Simulation summary

| Formula | Symmetry | Case | Functional | Remark | Result | experiment |
|---|---|---|---|---|---|---|
| AlSc2YN4 | P4mm, No. 99 | - | PBE | - | crystallographic density Dx 4.554 g/cm³; average nearest-neighbor distance 2.139 Å; lattice parameter a 3.209 Å; c lattice constant 9.272 Å; average of the 5 shortest interatomic distances from the Al site 2.208 Å | - |
| β-Si3N4 | - | +2.4% (0001) biaxial strain | HSE06 | - | calculated Eg 5.7 eV | unstrained Si3N4 (amorphous): band gap = 5.0 eV (approximate value) |
| HfWTe4 | - | isolated sheet, biaxial in-plane strain ε = +1.5% | PBEsol | - | calculated Eg 0.0 eV | - |
| RbPb2I5 | I4/mcm | - | r2SCAN+D3(BJ) | doubtful | electron effective mass 0.38 m_0 | - |
| Ba2PCl | R-3m, No. 166 | +3% (10-10) biaxial strain | PBEsol | without LO-TO splitting | highest-frequency Γ mode without LO–TO splitting 222 cm^-1 | - |
| ZnMgO2 | P4/mmm, No. 123 | +1% [100] uniaxial strain | GW (G₀W₀@PBE) | - | calculated lowest direct band-gap energy E_dir 4.880 eV | ZnMgO2 (alloy, P63mc): band gap = 4.5 eV (film) |
| MoW3Se5Te3 | Pm, No. 6 | - | MACE-MPA-0+D3(BJ) (machine-learned potential) | - | atomic volume 22 Å³/atom | - |
| pyrochlore Re2Cd2O7 | - | - | PBEsol | - | atomic volume 12 Å³/atom | volume = 12.13 Å³/atom (diffraction) |
| NbTaCN | R3m, No. 160 | - | PBE | - | average DOS within approximately ±0.2 eV of the Fermi level 0.292 states/eV per atom; mean Fermi velocity ⟨vF⟩ 7.674 10⁵ m/s | - |
| AlGaIn2P4 | Cm, No. 8 | - | PBEsol | doubtful | static dielectric constant κ 13 | - |
| CdMgCl4 | - | isolated sheet, uniaxial strain of +2% in the sheet plane, transverse to the shortest primitive vector, no Poisson relaxation | PBE+D3(BJ) | - | electron affinity (EA) 3.5 eV | - |
| CsCl-type RuSi | Pm-3m, No. 221 | under biaxial strain of +2% in the (001) plane, other dimensions fixed | optB88-vdW | - | lowest zone-center optical phonon frequency (negative if imaginary) 156.7 cm^-1 | - |